Simulation summary

[DFT (LDA)] beta-Zr₂N₂S, +3% uniaxial strain along [1-100]: static dielectric constant ε0 = 22.0
[DFT (r2SCAN)] Be₂CoO₃F in R3̄c: largest local magnetic moment (spin contribution) = 2.950 Bohr magnetons
[DFT (r2SCAN)] MgCo6Ge3Si3 in P-6m2: near-Fermi-level density of states (DOS, window half-width ≈ 0.4 eV) = 0.427 states/eV per atom
[HSE06@PBE] HfZr₃O₈ in Pmm2, +3% biaxial strain in the (010) plane, other dimensions held: theoretical energy band gap = 6.08 eV
[PBE+D3(BJ)] t-Se, -3.6% biaxial strain in the (0001) plane, other dimensions held (remark: doubtful): strain energy = 11.38 meV per atom
[DFT (PBEsol)] CoNi2Si6 in I4/mmm: lattice parameter a = 3.785 angstrom, unit-cell edge length c = 15.99 angstrom, density = 5.000 g/cm³, mean nearest-neighbour (NN) spacing = 2.302 angstrom
[DFT (PBEsol)] MgAl₂ in Fd3̄m, +0.75% biaxial strain in the (001) plane: density = 2.325 g/cm³, mean nearest-neighbour (NN) spacing = 2.847 angstrom, minimum first-shell distance around Mg = 3.147 angstrom, maximum first-shell Mg–neighbour separation r_max = 3.312 angstrom, strain component in the direction normal to (001) = -0.778 %
[DFT (PBEsol)] InP, +2.4% uniaxial strain along [001] (remark: without LO-TO splitting): maximum zone-center phonon frequency (no LO-TO splitting) = 296 cm-1; vs experimental value: unstrained InP (zincblende, F-43m): highest zone-centre phonon 308.2 cm⁻¹ (4.2 K, quoted from earlier work)
[DFT (LDA)] Ge₂SSe in P2₁/m, +1.5% uniaxial strain along [010]: atomic volume = 20.2 A^3/atom
[DFT (r2SCAN)] SnSiO₄ in Cmmm: lowest optical phonon frequency at Γ (imaginary shown as negative) = 149.3 cm-1
[DFT (r2SCAN)] GaScNAs in P3m1: theoretical direct gap Eg,dir = 1.695 eV
[PET-OMat-S (machine-learned potential)] monoclinic LaTaO4 in P21/c, -0.75% uniaxial strain along [100]: atomic volume = 13.9 A^3/atom; vs experimental value: unstrained LaTaO4 (P21/c): volume 13.59 Å³/atom (diffraction)
[DFT (PBE)] CsSnBrCl₂ perovskite in P4/mmm: orientationally averaged effective hole mass (harmonic average) = 0.091 m₀
[GW (G0W0@PBE)] Mg2ZnO3 in P-3m1, +2% uniaxial strain along [0001]: theoretical direct gap Eg,dir = 4.757 eV
[DFT (PBE)] MnCoPd₂ in Pmmm, -0.5% uniaxial strain along [001]: atomic volume = 14.1 A^3/atom
[DFT (LDA)] FeCo3PdNi3 in P-4m2: near-Fermi-level density of states (DOS, window half-width ≈ 0.2 eV) = 1.157 states/eV per atom, DOS spin polarization near EF = -64.67 %, largest local magnetic moment (spin contribution) = 2.510 Bohr magnetons